First-principles data

orthorhombic RuNb8O9 (ruthenium niobium oxide) (Pmmm), non-spin-polarized
functional: DFT-r2SCAN
ρ: 7.39 g cm⁻³
cohesive energy Ec: 6.69 eV atom⁻¹
total DOS at the Fermi energy: 0.419 per eV per atom

Na2BaMg(PO4)2 (P-3)
functional: DFT-r2SCAN
net spin moment: 0.00 μ_B/atom

orthorhombic Ba2BiRhO5 (barium bismuth rhodium oxide) (Cmcm)
functional: r2SCAN+rVV10
mean atomic volume: 16.1 Å^3/atom

trigonal Mg5RuTe36O78 (P3)
functional: DFT-r2SCAN
mean atomic volume: 14.4 Å^3/atom

orthorhombic Ni4Zn2Si6H (Cmm2), non-spin-polarized
functional: DFT-r2SCAN
formation energy: -0.21 eV atom⁻¹

triclinic CsZn4Ga5Te3Se9 (P1)
functional: DFT-HSE06
calculated Eg (direct): 2.60 eV
calculated band gap including spin-orbit coupling: 2.43 eV

monoclinic CsAsSe2 (C2/c)
functional: DFT-r2SCAN
mean atomic volume: 38.0 Å^3/atom
experiment: CsAsSe2 (Pbca): volume = 34.04 Å³/atom (diffraction)

monoclinic Ni3PtGe4 (nickel platinum germanide) (Pm), (011) face, non-spin-polarized
functional: DFT-r2SCAN
γ_surf: 1.23 J m⁻²